KHC4O4Cl2 in P1 was studied in r2SCAN shifted to the HSE06 gap, where its zero-frequency electronic refractive index equals 1.70, its electronic dielectric constant equals 2.89, its n(589 nm) equals 1.73, its birefringence in the long-wavelength limit equals 0.247, its birefringence at a wavelength of 589 nm equals 0.287 and its Abbe's number equals 28. CeRbGeS4 in P21/m was studied in r2SCAN+rVV10 shifted to the HSE06 gap, where its zero-frequency electronic refractive index equals 2.04, its electronic dielectric constant equals 4.17, its n(589 nm) equals 2.09, its birefringence in the long-wavelength limit equals 0.072, its birefringence at a wavelength of 589 nm equals 0.082 and its Abbe's number equals 30. C32H32N2O2 in P-1 was studied in r2SCAN+rVV10 shifted to the HSE06 gap, where its zero-frequency electronic refractive index equals 2.00, its electronic dielectric constant equals 4.00, its birefringence in the long-wavelength limit equals 0.922, its birefringence at a wavelength of 589 nm equals 2.862, its direct-transition absorption onset at α = 1 × 10⁴ cm⁻¹ equals 2.03 eV and its calculated absorption onset energy minus bandgap equals 0.05 eV. PtAgLi2Cl8 in P-1 was studied in r2SCAN shifted to the HSE06 gap, where its zero-frequency electronic refractive index equals 2.67, its electronic dielectric constant equals 7.10, its n(589 nm) equals 1.54, its birefringence in the long-wavelength limit equals 1.710, its birefringence at a wavelength of 589 nm equals 2.416 and its direct-transition absorption onset at α = 1 × 10⁴ cm⁻¹ equals 1.38 eV. Experimentally, CaNa4P6O18 (phase not stated) has a refractive index of 1.518 (at 589 nm, least principal value). Within r2SCAN shifted to the HSE06 gap, CaNa4P6O18 in C2/c is found to have a zero-frequency electronic refractive index of 1.55, an electronic dielectric constant of 2.41, a n(589 nm) of 1.56, a birefringence in the long-wavelength limit of 0.026, a birefringence at a wavelength of 589 nm of 0.027 and an Abbe's number of 82. Measurements on MnF2 (P42/mnm) find a size of the birefringence of 0.029 (at 632 nm). Measurements on MnF2 (rutile, P42/mnm) find a refractive index of 1.476 (single crystal) and an electronic permittivity of 2.25 (single crystal, along c, infrared reflectivity). Within r2SCAN+U shifted to the HSE06 gap, MnF2 in P42/nmc is found to have a zero-frequency electronic refractive index of 1.54, an electronic dielectric constant of 2.38, a n(589 nm) of 1.55, a birefringence in the long-wavelength limit of 0.006, a birefringence at a wavelength of 589 nm of 0.006 and an Abbe's number of 73. Within r2SCAN shifted to the HSE06 gap, Sc2Ba2O5 in Pbam is found to have a zero-frequency electronic refractive index of 1.97, an electronic dielectric constant of 3.88, a n(589 nm) of 2.01, a birefringence in the long-wavelength limit of 0.020, a birefringence at a wavelength of 589 nm of 0.022 and an Abbe's number of 35. USc3S6 in P21/m was studied in r2SCAN shifted to the HSE06 gap, where its zero-frequency electronic refractive index equals 3.81, its electronic dielectric constant equals 14.5, its n(589 nm) equals 2.90, its birefringence in the long-wavelength limit equals 1.293, its birefringence at a wavelength of 589 nm equals 0.233 and its direct-transition absorption onset at α = 1 × 10⁴ cm⁻¹ equals 0.47 eV. NpGaSrO6 in P-31c was studied in r2SCAN shifted to the HSE06 gap, where its zero-frequency electronic refractive index equals 2.04, its electronic dielectric constant equals 4.16, its n(589 nm) equals 2.12, its birefringence in the long-wavelength limit equals 0.137, its birefringence at a wavelength of 589 nm equals 0.161 and its Abbe's number equals 16. PdZnMgO4 in Imma was studied in r2SCAN shifted to the HSE06 gap, where its zero-frequency electronic refractive index equals 2.34, its electronic dielectric constant equals 5.45, its n(589 nm) equals 2.48, its birefringence in the long-wavelength limit equals 0.123, its birefringence at a wavelength of 589 nm equals 0.118 and its direct-transition absorption onset at α = 1 × 10⁴ cm⁻¹ equals 2.96 eV. Experiment gives VO2 (P21/c) a refractive index of 2.51 (at 630 nm) and an electronic permittivity of 9.7. Within r2SCAN+U shifted to the HSE06 gap, paramontroseite VO2 in Pnma is found to have a zero-frequency electronic refractive index of 2.42, an electronic dielectric constant of 5.84, a n(589 nm) of 2.58, a birefringence in the long-wavelength limit of 0.430, a birefringence at a wavelength of 589 nm of 0.528 and a direct-transition absorption onset at α = 1 × 10⁴ cm⁻¹ of 2.71 eV. Measurements on AsS (realgar, P21/c) find a refractive index of 2.684 (at 589 nm, biaxial crystal) and a size of the birefringence of 0.166 (at 589 nm). Within r2SCAN+rVV10 shifted to the HSE06 gap, AsS in P212121 is found to have a zero-frequency electronic refractive index of 2.54, an electronic dielectric constant of 6.44, a n(589 nm) of 2.79, a birefringence in the long-wavelength limit of 0.287, a birefringence at a wavelength of 589 nm of 0.450 and a direct-transition absorption onset at α = 1 × 10⁴ cm⁻¹ of 2.54 eV. Within r2SCAN shifted to the HSE06 gap, NaCaTmF6 in P3 is found to have a zero-frequency electronic refractive index of 1.49, an electronic dielectric constant of 2.23, a n(589 nm) of 1.50, a birefringence in the long-wavelength limit of 0.010, a birefringence at a wavelength of 589 nm of 0.010 and an Abbe's number of 110. Within r2SCAN+rVV10 shifted to the HSE06 gap, C13H12AlCl3N2 in P-1 is found to have a zero-frequency electronic refractive index of 1.76, an electronic dielectric constant of 3.08, a n(589 nm) of 1.80, a birefringence in the long-wavelength limit of 0.237, a birefringence at a wavelength of 589 nm of 0.279 and an Abbe's number of 21. BiMgCrO5 in P21/c was studied in r2SCAN+U shifted to the HSE06 gap, where its zero-frequency electronic refractive index equals 2.23, its electronic dielectric constant equals 4.97, its n(589 nm) equals 2.65, its birefringence in the long-wavelength limit equals 0.309, its birefringence at a wavelength of 589 nm equals 0.795 and its direct-transition absorption onset at α = 1 × 10⁴ cm⁻¹ equals 1.85 eV. Within r2SCAN shifted to the HSE06 gap, TiNpKO5 in C2/c is found to have a zero-frequency electronic refractive index of 1.95, an electronic dielectric constant of 3.82, a n(589 nm) of 2.02, a birefringence in the long-wavelength limit of 0.137, a birefringence at a wavelength of 589 nm of 0.182 and a direct-transition absorption onset at α = 1 × 10⁴ cm⁻¹ of 2.98 eV. CoSbP in P21/c was studied in r2SCAN shifted to the HSE06 gap, where its zero-frequency electronic refractive index equals 4.85, its electronic dielectric constant equals 23.5, its n(589 nm) equals 5.57, its birefringence in the long-wavelength limit equals 0.218, its birefringence at a wavelength of 589 nm equals 0.401 and its direct-transition absorption onset at α = 1 × 10⁴ cm⁻¹ equals 1.02 eV. BiCdSrBaAs in Cmc21 was studied in r2SCAN shifted to the HSE06 gap+SOC, where its zero-frequency electronic refractive index equals 3.43, its electronic dielectric constant equals 11.7, its n(589 nm) equals 3.95, its birefringence in the long-wavelength limit equals 0.207, its birefringence at a wavelength of 589 nm equals 0.322 and its direct-transition absorption onset at α = 1 × 10⁴ cm⁻¹ equals 0.60 eV. Within r2SCAN shifted to the HSE06 gap, BaCeBS4 in P21/m is found to have a zero-frequency electronic refractive index of 2.18, an electronic dielectric constant of 4.76, a n(589 nm) of 2.24, a birefringence in the long-wavelength limit of 0.045, a birefringence at a wavelength of 589 nm of 0.049 and an Abbe's number of 28. Within r2SCAN+U shifted to the HSE06 gap, Co2Mn3Cr(PO4)6 in P1 is found to have a zero-frequency electronic refractive index of 1.94, an electronic dielectric constant of 3.78, a n(589 nm) of 2.13, a birefringence in the long-wavelength limit of 0.057, a birefringence at a wavelength of 589 nm of 0.140 and a direct-transition absorption onset at α = 1 × 10⁴ cm⁻¹ of 2.26 eV. Within r2SCAN shifted to the HSE06 gap, PuYLi2S4 in P2/m is found to have a zero-frequency electronic refractive index of 2.39, an electronic dielectric constant of 5.72, a n(589 nm) of 2.70, a birefringence in the long-wavelength limit of 0.214, a birefringence at a wavelength of 589 nm of 0.371 and a direct-transition absorption onset at α = 1 × 10⁴ cm⁻¹ of 2.02 eV. Within r2SCAN+U shifted to the HSE06 gap, LiFeAsO7C in P1 is found to have a zero-frequency electronic refractive index of 2.01, an electronic dielectric constant of 4.05, a n(589 nm) of 2.64, a birefringence in the long-wavelength limit of 0.579, a birefringence at a wavelength of 589 nm of 1.799 and a direct-transition absorption onset at α = 1 × 10⁴ cm⁻¹ of 1.47 eV. Within r2SCAN+rVV10 shifted to the HSE06 gap, Pu3CeRb4S8 in R-3m is found to have a zero-frequency electronic refractive index of 2.13, an electronic dielectric constant of 4.53, a n(589 nm) of 2.25, a birefringence in the long-wavelength limit of 0.210, a birefringence at a wavelength of 589 nm of 0.307 and a direct-transition absorption onset at α = 1 × 10⁴ cm⁻¹ of 2.39 eV. CuSrAtO6 in P312 was studied in r2SCAN shifted to the HSE06 gap, where its zero-frequency electronic refractive index equals 2.13, its electronic dielectric constant equals 4.53, its n(589 nm) equals 2.28, its birefringence in the long-wavelength limit equals 0.196, its birefringence at a wavelength of 589 nm equals 0.280 and its Abbe's number equals 7.7. Within r2SCAN+rVV10 shifted to the HSE06 gap, C10H10FN2O2V in C2/c is found to have a zero-frequency electronic refractive index of 1.79, an electronic dielectric constant of 3.21, a n(589 nm) of 1.83, a birefringence in the long-wavelength limit of 0.132, a birefringence at a wavelength of 589 nm of 0.145 and an Abbe's number of 28. Rb2ZnNp3O12 in C2/m was studied in r2SCAN shifted to the HSE06 gap, where its zero-frequency electronic refractive index equals 2.00, its electronic dielectric constant equals 4.00, its n(589 nm) equals 2.07, its birefringence in the long-wavelength limit equals 0.039, its birefringence at a wavelength of 589 nm equals 0.072 and its Abbe's number equals 18. TlRbSiS3 in C2/m was studied in r2SCAN+rVV10 shifted to the HSE06 gap, where its zero-frequency electronic refractive index equals 2.20, its electronic dielectric constant equals 4.84, its n(589 nm) equals 2.31, its birefringence in the long-wavelength limit equals 0.141, its birefringence at a wavelength of 589 nm equals 0.176 and its Abbe's number equals 14. Within r2SCAN shifted to the HSE06 gap, SrPr2Al2O7 in I4/mmm is found to have a zero-frequency electronic refractive index of 1.95, an electronic dielectric constant of 3.80, a n(589 nm) of 1.98, a birefringence in the long-wavelength limit of 0.031, a birefringence at a wavelength of 589 nm of 0.032 and an Abbe's number of 49. In experiments on Ca5(PO4)3F (P63/m), the refractive index is 1.63 (single crystal, at 587.6 nm), the electronic permittivity is 2.66 (apatite, in the basal plane) and the size of the birefringence is 0.003 (apatite, at 589 nm). Within r2SCAN shifted to the HSE06 gap, Ca5(PO4)3F in P63/m is found to have a zero-frequency electronic refractive index of 1.65, an electronic dielectric constant of 2.72, a n(589 nm) of 1.66, a birefringence in the long-wavelength limit of 0.004, a birefringence at a wavelength of 589 nm of 0.004 and an Abbe's number of 75. Within r2SCAN+rVV10 shifted to the HSE06 gap, Ag2NaCs3As2 in Pm is found to have a zero-frequency electronic refractive index of 2.67, an electronic dielectric constant of 7.12, a n(589 nm) of 3.38, a birefringence in the long-wavelength limit of 0.402, a birefringence at a wavelength of 589 nm of 0.739 and a direct-transition absorption onset at α = 1 × 10⁴ cm⁻¹ of 1.65 eV. Within r2SCAN shifted to the HSE06 gap, Li4NCl in R-3m is found to have a zero-frequency electronic refractive index of 1.90, an electronic dielectric constant of 3.61, a n(589 nm) of 1.98, a birefringence in the long-wavelength limit of 0.045, a birefringence at a wavelength of 589 nm of 0.036 and an Abbe's number of 14. Within r2SCAN+rVV10 shifted to the HSE06 gap, SnOHBr in C2/m is found to have a zero-frequency electronic refractive index of 2.27, an electronic dielectric constant of 5.15, a n(589 nm) of 2.41, a birefringence in the long-wavelength limit of 0.377, a birefringence at a wavelength of 589 nm of 0.509 and an Abbe's number of 11.